{"compound": "indium sulfide (In2S3)", "space_group": "C2/c, No. 15", "method": "HSE06 hybrid DFT", "calculated energy gap [eV]": 1.43, "measured": "In2S3 (β, I41/amd): band gap 2.0 eV (direct)"}
{"compound": "Cd5SSe3Te", "space_group": "I4mm, No. 107", "method": "vdW-DF-cx", "calculated energy gap [eV]": 0.00}
{"compound": "Al3GaN2PAs", "space_group": "Cm", "method": "r2SCAN meta-GGA", "calculated energy gap [eV]": 0.00}
{"compound": "hexagonal tungsten trioxide", "space_group": "P6/mmm, No. 191", "method": "r2SCAN meta-GGA", "calculated energy gap [eV]": 0.97, "measured": "WO3 (hexagonal, P6/mmm): band gap 2.74 eV (nanostructure, UV-vis diffuse reflectance)"}
{"compound": "TiPt2Cu", "space_group": "I4/mmm", "method": "HISS", "calculated energy gap [eV]": 0.00}
{"compound": "palladium selenate (PdSeO4)", "space_group": "C2/c, No. 15", "system": "+1.2% uniaxial strain parallel to [100]", "method": "DFT-LDA", "calculated energy gap [eV]": 1.27}
{"compound": "Ca4N2Se", "space_group": "Cmcm", "method": "HSE06 hybrid DFT", "calculated energy gap [eV]": 1.76}
{"compound": "AlGaB2As4", "space_group": "Cm, No. 8", "method": "rev-vdW-DF2", "calculated energy gap [eV]": 0.61}
{"compound": "Zn5Cd2MgSe8", "space_group": "P3m1, No. 156", "method": "HSE06 hybrid DFT", "calculated energy gap [eV]": 2.00}
{"compound": "K2AuBrCl3", "space_group": "Amm2", "method": "HSE06 hybrid DFT", "remark": "doubtful: a missing or small moment may come from starting with too little spin, or none", "calculated energy gap [eV]": 0.00}
{"compound": "Al2ScCNO", "space_group": "R-3m, No. 166", "system": "+1.5% uniaxial strain parallel to [11-20]", "method": "HSE06 hybrid DFT", "calculated energy gap [eV]": 1.03}
{"compound": "Hf2MgB6", "space_group": "P6/mmm, No. 191", "method": "HSE06 hybrid DFT", "calculated energy gap [eV]": 0.00}